DFT (r2SCAN) run on Ga₃PtSc₃ [C2/m, no. 12] finished: color coordinate L* = 75, a* = 0.00, CIE b* = 7, chroma C* = 7
DFT (r2SCAN) run on Ga₈Fe₉Sc₂ [R3̄m, no. 166] finished: net magnetic moment μ = 0.00 μB per atom
r2SCAN+rVV10 shifted to the HSE06 gap run on C₈H₁₄ClNO [P2₁, no. 4] finished: RI at 589 nm (along b) = 1.58, refractive index at 589 nm at 51° to the c axis = 1.76, refractive index at 589 nm for light polarized at 35° to a = 1.82
r2SCAN+rVV10 shifted to the HSE06 gap run on C₁₁H₁₅NO₇S₂V [P1̄, no. 2] finished: refractive index at 589 nm at 10° to the c axis = 1.61, refractive index at 589 nm for light polarized at 35° to a = 1.80, refractive index n at 5° from [010] (λ = 589 nm) = 1.81
r2SCAN+U run on PbCu₂Se₃O₉ [P1̄, no. 2] finished: E_f = -0.99 eV/atom
DFT (r2SCAN) run on ZrHfEuRaO₆ [F4̄3m, no. 216] finished: N_v at 300 K = 3.7e+21 cm^-3, VB1–VB2 splitting in the spin channel of the VBM = 0.00 eV
r2SCAN+rVV10 run on KNaY2Cl8 [P2/m] finished: effective mass of electrons along the crystallographic b axis = 0.60 m_0, effective mass of electrons at an angle of 13° to the crystallographic a axis = 9.8 m_0, effective electron mass at 13° to the ab-plane normal = 43 m_0
DFT (r2SCAN) run on AlGa₄Zn₃Ca₂ [P4̄m2, no. 115] finished: Drude plasma energy ħΩ_p = 5.28 eV, Fermi velocity v_F (rms) = 8.42 ×10⁵ m/s, λ × ρ_0 = 16.5 ×10⁻¹⁶ Ω m², ħω_p,min = 3.27 eV, ħω_p (max) = 6.04 eV, figure of merit ρλ along the optimal transport axis = 13.3 ×10⁻¹⁶ Ω m²
DFT (r2SCAN) run on Ca2Pd3InGe4 [P-4m2] finished: bandwidth of hyperbolic dispersion = 0.00 eV, average interband dielectric loss factor ε″ over the 800–2500 nm band = 31
DFT (r2SCAN) run on ZnPt₂Mg [I4/mmm, no. 139] finished: magnitude of the Zn quadrupole coupling constant = 6.51 MHz, highest Zn NQR frequency = 1.95 MHz
DFT (r2SCAN) run on SrP₂O₆ [C2/c, no. 15] finished: Sr-site V_zz = 3.80 ×10²¹ V/m², EFG asymmetry parameter η at the Sr site = 0.58, magnitude of the Sr quadrupole coupling constant = 28.1 MHz, highest Sr NQR frequency = 4.55 MHz, P-site V_zz = -7.53 ×10²¹ V/m², EFG asymmetry parameter η at the P site = 0.52
r2SCAN+rVV10 run on AmCsCl₃ [P4/mbm, no. 127] finished: m*_DOS (electrons) = 0.25 m_0, N_c at 300 K = 3.1e+18 cm^-3, splitting between the lowest CB and the next like-spin CB = 0.03 eV, separation between E_c↑ and E_c↓ = 0.28 eV, valence-band hole effective mass = 3.1 m_0, valence band DOS mass = 3.8 m_0
DFT (r2SCAN) run on Al₇InBa₂ [P4̄m2, no. 115] finished: absorption cross section per unit volume of a small sphere in water from 400 to 700 nm = 9.8 μm²/μm³, absorption cross section per unit volume of a small sphere in water from 700 to 1350 nm = 4.4 μm²/μm³
DFT (r2SCAN) run on PtFe₃ [I4/mmm, no. 139] finished: net magnetic moment μ = 2.32 μB per atom [experiment: Fe0.75Pt0.25 (Pm-3m): saturation moment per atom = 2.15 μB]
r2SCAN shifted to the HSE06 gap run on ZrMg₆O₈ [Fm3̄m, no. 225] finished: refractive index n (λ → ∞) = 1.77, clamped-ion dielectric permittivity ε(∞) = 3.14, refractive index n (λ = 589 nm) = 1.79, Abbe value = 52, absorption threshold for vertical transitions at α = 1 μm⁻¹ = 6.28 eV, calculated absorption onset energy minus bandgap = 0.07 eV
r2SCAN+rVV10 run on YPmTl₂Se₄ [P2/m, no. 10] finished: average QTAIM atomic volume of Tl = 30.7 Å3, average QTAIM atomic volume of Pm = 19.2 Å3, average QTAIM atomic volume of Y = 15.4 Å3, average QTAIM atomic volume of Se = 34.5 Å3